First-principles data

At the HSE06@PBE level, AlGaB2N4 (space group P3m1, no. 156) shows a calculated band gap Eg of 4.23 eV.
According to LDA, Ti2Sb (space group I4/mmm) has a calculated band gap Eg of 0.00 eV.
According to B3LYP+D3(BJ)-ATM, HfZr4O10 (space group R-3m, no. 166) has a calculated band gap Eg of 5.38 eV.
At the RPBE level, ScCsBr2Cl (space group P4/mmm, no. 123) ((110) plane strained biaxially by +1.5%) shows a calculated band gap Eg of 0.00 eV.
According to HSE06@PBE, wurtzite GaP (space group P63mc) (-0.75% biaxial strain in the (0001) plane) has a calculated band gap Eg of 2.12 eV. Experimentally, GaP (P63mc) has a band gap of 2.19 eV (nanostructure, film, 10 K, photoluminescence excitation).
At the HSE06@PBE level, SiO2 (space group Cmce) shows a calculated band gap Eg of 7.19 eV. In the lab, SiO2 (phase not stated) shows a band gap of 9.0 eV (300 K).
At the HSE06@PBE level, Ta2LaAgO7 (space group P4/mmm, no. 123) shows a calculated band gap Eg of 3.33 eV.
According to HSE06@PBE, a sheet of Sb2O2ClBr has a calculated band gap Eg of 2.77 eV.
At the LDA level, W6AlSiC4 (space group P-6m2) (+2% uniaxial strain along [1-100]) shows a calculated band gap Eg of 0.00 eV.
At the PBE level, SnMn2NiO6 (space group R3, no. 146) ((0001) plane strained biaxially by +1.5%) (remark: doubtful: the gap is so narrow that the bands may be crossed or inverted) shows a calculated band gap Eg of 0.04 eV.
At the LDA level, a sheet of InTe (+1% biaxial strain in its plane) shows a calculated band gap Eg of 1.07 eV.
At the SCAN level, In4P3Sb (space group Amm2, no. 38) (+2.4% uniaxial strain parallel to [010]) shows a calculated band gap Eg of 0.00 eV.
At the revPBE level, Al3Rh (space group Pm-3m, no. 221) shows a calculated band gap Eg of 0.00 eV.
According to PBEsol, layered perovskite Sr2MoO4 (space group I4/mmm) (-1.6% biaxial strain in the (100) plane) has a calculated band gap Eg of 0.00 eV. Experiment gives unstrained Sr2MoO4 (I4/mmm) a band gap of 0 eV (a metal, no gap).
According to PBE+D3(BJ), NbZrHfS6 (space group P3m1, no. 156) ((0001) plane strained biaxially by -2.4%) has a calculated band gap Eg of 0.00 eV.
According to HSE06@PBE, Al2In2As3Sb (space group Pm, no. 6) has a calculated band gap Eg of 1.01 eV.
At the PBE level, CoRu (space group C2/m, no. 12) shows a calculated band gap Eg of 0.00 eV.
According to rSCAN, TiRh (space group P4/mmm) (+2.4% biaxial strain in the (001) plane) has a calculated band gap Eg of 0.00 eV. As measured, unstrained TiRh (phase not stated) has a band gap of 0 eV (a metal, no gap).
At the PBEsol level, AlPtMo3Nb3 (space group Pmm2, no. 25) (ε = -3% along [100], all other strain components zero) shows a calculated band gap Eg of 0.00 eV.
At the SCAN level, In4Ga3AlN8 (space group Pm) (+2% biaxial strain in the (001) plane) shows a calculated band gap Eg of 0.77 eV.
According to HSEsol, Al2PAs (space group R3m, no. 160) has a calculated band gap Eg of 1.98 eV.
At the PBEsol level, Ga4PAs2Sb (space group Pm) (-1% biaxial strain in the (100) plane) shows a calculated band gap Eg of 0.00 eV.
At the PBEsol level, a sheet of germanium carbide shows a calculated band gap Eg of 2.09 eV.
According to PBE0, zinc blende cadmium selenide (+0.5% uniaxial strain parallel to [110]) has a calculated band gap Eg of 2.03 eV. Experiment gives unstrained CdSe (sphalerite, F-43m) a band gap of 1.7 eV (300 K, direct).